First-principles data

## TiFe2Co2Au (space group Imm2), under biaxial strain of +2% in the (001) plane
LDA results
remark: doubtful
density of states within about 0.2 eV of the Fermi energy: 0.852 states/eV per atom
spin polarization near the Fermi level: -42.40 %
highest spin magnetic moment among all atomic sites: 2.271 μ_B

## chalcopyrite ZnGeSb2, under biaxial strain of +1.5% in the (001) plane
PBEsol results
total energy per atom referenced to zero strain: 3.022 meV atom⁻¹
avg. in-plane stress (+ = tension): 1.129 GPa

## ordered W0.25Mo0.75S2 (space group P-6m2), +3.38% shear, axes [1-100] and [0001]
vdW-DF3-opt1 results
total energy per atom referenced to zero strain: 1.057 meV atom⁻¹
stress in shear: 0.538 GPa

## alpha-ThSi2-type LaSi2 (space group I41/amd)
r2SCAN+rVV10 results
computed band gap Eg: 0.0 eV
experiment: band gap 0 eV (a metal, no gap)